Computed values

Calculations on BaPt (space group Cmcm) with PBE yield a V/N of 30.1 Å^3/atom. In experiments on BaPt (P63/mmc), the volume is 30.01 Å³/atom (293 K, diffraction).
Calculations on the barium rhodium tantalum oxide Ba2RhTaO6 (space group No. 164) with r2SCAN yield a V/N of 15.1 Å^3/atom.
With r²SCAN+rVV10, we obtain for CsPt5GaP2 (space group P4/mmm) a V/N of 18.9 Å^3/atom.
Calculations on ReO2I2 (space group I4/mmm) with vdW-DF-cx yield a V/N of 23.2 Å^3/atom.
With r2SCAN, we obtain for the palladium thallium boride Pd6Tl2B (space group No. 123) (spin-restricted) a V/N of 15.8 Å^3/atom.
With r2SCAN, we obtain for PbThF8 (space group P-1) a V/N of 14.2 Å^3/atom.
With r2SCAN, we obtain for TbCo2P2 (space group I4/mmm) a V/N of 13.8 Å^3/atom.
Calculations on CaYNi4 (space group F-43m) with r2SCAN yield a V/N of 15.0 Å^3/atom.
Calculations on rock-salt ZrP with PBE yield a V/N of 18.5 Å^3/atom. As measured, it has a volume of 18.30 Å³/atom (diffraction).
Calculations on Al2MgSe2S2 (space group No. 166) with r²SCAN+rVV10 yield a V/N of 19.7 Å^3/atom.
Calculations on ScNi2Ga intermetallic (space group No. 225) with r2SCAN yield a V/N of 13.4 Å^3/atom. Experimentally, ScNi2Ga (Fm-3m) has a volume of 13.67 Å³/atom (diffraction).
With PBE, we obtain for Lu (space group P63/mmc) a V/N of 29.1 Å^3/atom. In the lab, it shows a volume of 29.50 Å³/atom (diffraction).
Calculations on YCl3 (space group Cmcm) with r²SCAN+D4 yield a V/N of 24.1 Å^3/atom. In the lab, YCl3 (C2/m) shows a volume of 31.05 Å³/atom (diffraction).
Calculations on NbRh intermetallic (space group No. 123) with PBE yield a V/N of 15.9 Å^3/atom. In experiments on it, the volume is 15.38 Å³/atom (diffraction).
With r2SCAN, we obtain for HoNi4P2 (space group P42/mnm) a V/N of 12.6 Å^3/atom.
Calculations on the scandium niobium oxide ScNbO4 (space group No. 82) with r2SCAN yield a V/N of 11.9 Å^3/atom.
With r2SCAN, we obtain for NiOsIr2 intermetallic (space group No. 123) a V/N of 13.3 Å^3/atom.
With r2SCAN, we obtain for Pt5InP (space group P4/mmm) a V/N of 15.8 Å^3/atom.
With PBE, we obtain for BaScSn intermetallic (space group No. 129) a V/N of 34.5 Å^3/atom.
With r2SCAN, we obtain for the scandium cobalt nickel silicide ScCoNiSi2 (space group No. 129) a V/N of 13.5 Å^3/atom.
Calculations on Pb (space group No. 225) with r2SCAN yield a V/N of 31.2 Å^3/atom. In the lab, it shows a volume of 30.32 Å³/atom (diffraction).
With r²SCAN+rVV10, we obtain for the gold gallium oxide AuGaO2 (space group No. 166) a V/N of 11.9 Å^3/atom.
Calculations on ZrGeSi2 (space group No. 63) with r2SCAN yield a V/N of 18.2 Å^3/atom.
Calculations on alpha-Sn with PBE yield a V/N of 36.8 Å^3/atom. Experiment gives it a volume of 34.19 Å³/atom (diffraction).